Simulation summary

## tetragonal cadmium zinc telluride (CdZnTe<sub>2</sub>) in P-4m2
HSE06@PBE results
computed minimum vertical band gap: 1.731 eV

## cubic lithium copper antimonide (Li<sub>2</sub>CuSb) in F-43m
GW (G₀W₀@PBE) results
computed minimum vertical band gap: 1.456 eV

## zinc-blende CdSe in F-43m, -0.8% biaxial strain in the (001) plane
HSE06@PBE results
computed minimum vertical band gap: 1.362 eV
measured: unstrained CdSe (sphalerite, F-43m): band gap 1.7 eV (300 K, direct)

## tetragonal gallium aluminum nitride (GaAl<sub>2</sub>N<sub>3</sub>) in I4/mmm, (100)-plane biaxial strain: -1.5%
PBE0@PBE results
computed minimum vertical band gap: 5.561 eV
measured: GaAl2N3 (alloy, P63mc): band gap 4.87 eV (film, optical transmittance and reflectance)

## niningerite (MgS)
PBEsol+D3(BJ) results
computed minimum vertical band gap: 4.010 eV

## cubic magnesium oxide (MgO) in Fm-3m
GW (G₀W₀@PBE) results
computed minimum vertical band gap: 7.162 eV
measured: band gap 7.77 eV (reflectance)

## antifluorite K<sub>2</sub>Se in Fm-3m, at a pressure of 3 GPa
GW (G₀W₀@PBE) results
computed minimum vertical band gap: 4.391 eV

## cubic rubidium bromide (RbBr) in Fm-3m, lattice fixed to that of RbI
GW (G₀W₀@PBE) results
computed minimum vertical band gap: 6.684 eV
measured: unstrained RbBr (rocksalt, Fm-3m): band gap 7.4 eV

## CuAu-ordered GaAlAs<sub>2</sub>, (110)-plane biaxial strain: -1.2%
DFT-PBEsol results
computed minimum vertical band gap: 1.011 eV

## zinc-blende CdTe in F-43m, +1% biaxial strain in the (001) plane
HSE06@PBE results
computed minimum vertical band gap: 1.354 eV
measured: unstrained CdTe (F-43m): band gap 1.45 eV (bulk)

## trigonal strontium magnesium arsenide (SrMg<sub>2</sub>As<sub>2</sub>) in P-3m1
PBE+D4 results
computed minimum vertical band gap: 1.588 eV

## rhombohedral beryllium zinc selenide (BeZnSe<sub>2</sub>) in R3m, (0001)-plane biaxial strain: +0.5%
PBE0@PBE results
computed minimum vertical band gap: 4.120 eV